formula, space group, system, theory, remark, result, expt.
Cr4AlS8, F-43m, -, PET-OMat-S (machine-learned potential), without LO-TO splitting, top zone-centre optical mode 487 cm-1, -
cubic RbGaO2, Fd-3m, "(001) in-plane biaxial strain of +2%, no out-of-plane cell relaxation", HSE06@PBE, -, computed energy band gap 4.0 eV, -
cubic Ag3Sn, Pm-3m, cell parameters taken from Pt3Sn, LDA, -, electronic DOS in a window of about ±0.2 eV centered on the Fermi energy 0.272 states/eV per atom; average electron speed at the Fermi level 12.07 10⁵ m/s, -
tetragonal Sn2PbSi, P-4m2, -, r2SCAN, -, wavenumber of the lowest-lying optical phonon at the Brillouin zone centre (negative if imaginary) 38.16 cm-1, -
Sr3HfTiO7, I4mm, -, PBE, -, heat of formation -3.2 eV per atom, -
WMoO6, Fm-3m, +3% biaxial strain in the (001) plane, r2SCAN, -, computed energy band gap 0.3 eV, -
cubic MgZnIn4O8, F-43m, -, PBEsol, -, "computed direct gap E_g,dir 1.555 eV", -
rhombohedral LiYTe2, R-3m, cell parameters taken from LiSbTe2, PET-OMat-S (machine-learned potential), without LO-TO splitting, top zone-centre optical mode 220 cm-1, -
trigonal Y3ScIn4Ga4N12, P3m1, -, PBEsol, -, elastic tensor component C13 97.59 GPa; elastic tensor component C33 352.9 GPa; elastic tensor component C44 77.30 GPa; Voigt-Reuss-Hill Poisson ratio ν_VRH 0.343; polycrystalline longitudinal elastic wave velocity v_l 6.163 km s⁻¹; polycrystalline transverse sound velocity 3.010 km s⁻¹, -
trigonal GaAl2PAs2, P3m1, under an applied pressure of 6 GPa, PET-OMAD-S (machine-learned potential), -, volume 20 Å³/atom, -
WP, I41md, +3% uniaxial strain along [100], r2SCAN, -, computed energy band gap 0.0 eV, "unstrained WP (Pnma): band gap = 0 eV (a metal, no gap)"
marcasite-type RuAs2, Pnnm, -, PBE, -, hole eff. mass (directional harmonic avg.) 0.283 m_0, -
cubic Mg3CTe, Pm-3m, (001) plane strained biaxially by +2.4%, HSE06@PBE, -, "computed direct gap E_g,dir 1.280 eV", -
orthorhombic AlOF, Pmmn, -, PBE+D3(BJ), -, wavenumber of the lowest-lying optical phonon at the Brillouin zone centre (negative if imaginary) 217.9 cm-1; average electronic part of the relative permittivity 2.468; directionally averaged long-wavelength refractive index 1.571, -
monoclinic Ti3VO8, C2/m, "uniaxially strained by +3% along [010], zero transverse strain", PBEsol, doubtful, electronic DOS in a window of about ±0.4 eV centered on the Fermi energy 0.280 states/eV per atom; spin polarization near the Fermi level 91.34 %, -
tetragonal ordered InP0.5As0.5, P-4m2, -, GW (G₀W₀@PBE), -, computed energy band gap 0.6 eV, -